Calculated properties

rSCAN gives Ag2Cl6KRb [P-1] a 589 nm reflectivity of 7.522 %, a RI at 589 nm of 1.410, an optical extinction coefficient at a wavelength of 589 nm of 0.539, a RI at 193 nm of 1.893 and an optical extinction coefficient at a wavelength of 193 nm of 0.221. EAM (force field) predicts that AlAuZr [Imma] has an isotropic shear modulus μ (Hill approximation) of 25.93 GPa, a VRH Young's modulus of 72.71 GPa, a Poisson's ratio (Hill) of 0.402, a polycrystalline longitudinal elastic wave velocity v_l of 4.184 km/s, a polycrystalline transverse sound velocity of 1.693 km/s and a Debye temperature from elastic wave velocities of 212.8 K. MS2 gives CGe3Sn8 [P3m1] (-1.5% biaxial strain in the (0001) plane) an electronic density of states near the Fermi level (within about 0.4 eV) of 0.175 states/eV per atom. rev-vdW-DF2 predicts that GaHSiSr [P3m1] (+1.2% biaxial strain in the (10-10) plane) has an energy difference ΔE with respect to the unstrained lattice of 1.732 meV per atom and a mean in-plane stress σ_∥ (positive = tensile) of 1.276 GPa. DFT-r2SCAN predicts that AsIn2PS6 [Imm2] has a volume of 25.5 A^3/atom. DFT-PBEsol gives AgPd15Sn4 [P4/mmm] an a of 3.972 Å, a cell length c of 19.73 Å, a ρ of 11.62 g/cm^3 and an average nearest-neighbor distance ⟨d_NN⟩ of 2.785 Å. SCAN gives Co5IrMo2 [Amm2] (+2.25% shear strain between [010] and [100]) a net spin moment of 0.49 Bohr magnetons per atom. MACE-MPA-0 (machine-learned potential) gives K5AgO2Te [P4/mmm] a c44 of 7.38 GPa, a Poisson's ratio (Hill) of 0.295, a polycrystalline longitudinal elastic wave velocity v_l of 3.689 km/s, a polycrystalline transverse sound velocity of 1.988 km/s and a Debye temperature from elastic wave velocities of 210.4 K. HSE06+BSE predicts that YCl3 [P63/m] has a ground-state direct-exciton binding energy of 0.584 eV and a n(589 nm) with excitonic effects of 2.135. DFT-HSE06 gives Sr2HfO4 [I4/mmm] (at 15 GPa) an a of 3.959 Å, a cell length c of 12.34 Å, a ρ of 7.175 g/cm^3 and an average nearest-neighbor distance ⟨d_NN⟩ of 2.093 Å. SevenNet-0 (machine-learned potential) gives Mo3Nb2Ti4 [P-3m1] (remark: doubtful: it relaxed to a cell whose proportions differ from the given one's by over 8%) a ΔH_f of -0.24 eV atom⁻¹. DFT-HSE06 gives Nb4ZrSTe9 [Cm] (remark: doubtful: it includes the strain energy of another functional's geometry) a ΔH_f of -0.69 eV atom⁻¹. DFT-r2SCAN predicts that 4H-zinc selenide [P6_3mc] (started as P63mc (form 2)) has a ΔH_f of -0.85 eV atom⁻¹. When ZnSe (F-43m) is measured, the formation enthalpy is -163.18 kJ/mol, or -0.8456 eV/atom. SevenNet-l3i5 (machine-learned potential) gives O2Sc3Sn [P6_3/mmc] a c44 of 73.51 GPa, a Poisson's ratio (Hill) of 0.290, a polycrystalline longitudinal elastic wave velocity v_l of 6.256 km/s, a polycrystalline transverse sound velocity of 3.402 km/s and a Debye temperature from elastic wave velocities of 452.1 K. PBEsol+SOC gives Mg2Sc2Co [I4/mmm] (remark: doubtful: the k-mesh, or the interpolation on it, may be too coarse) a net spin moment of 0.11 Bohr magnetons per atom. TPSS gives InO6Sc3 [Cm] an average electron effective mass of 0.59 m_e. HSE06+BSE gives C2H3AgClN [P21/m] a ground-state direct-exciton binding energy of 1.322 eV, an excitation energy of the lowest-lying bright excitonic state of 3.255 eV and a n(589 nm) with excitonic effects of 1.923. DFT-r2SCAN gives AgCo6Cu [C2/m] (remark: doubtful: it includes the strain energy of another functional's geometry) a ΔH_f of 0.22 eV atom⁻¹. HSE06+D3(BJ) predicts that ZrS2 (zirconium disulfide) [R-3m] has a calculated minimum direct band gap of 2.430 eV. PET-OMat-S+D3(BJ) (machine-learned potential) gives CaGe2O5 [P-1] a volume of 11.6 A^3/atom. Measurements on it find a volume of 11.35 Å³/atom (diffraction). DFT-HSE06 predicts that HgK2Se4Si [I-42m] (on the lattice of K2HgGeSe4) has a calculated electronic band gap of 2.68 eV. MACE-MPA-0 (machine-learned potential) gives KGaGeO4 [C2] a ΔH_f of -1.96 eV atom⁻¹. DFT-r2SCAN predicts that CoSnO3 [R-3] (-3% uniaxial strain along [0001]) has a net spin moment of 0.60 Bohr magnetons per atom. r2SCAN+D3(BJ) predicts that S4SnTe [P-1] (-0.5% biaxial strain in the (100) plane) has an average electron effective mass of 0.64 m_e.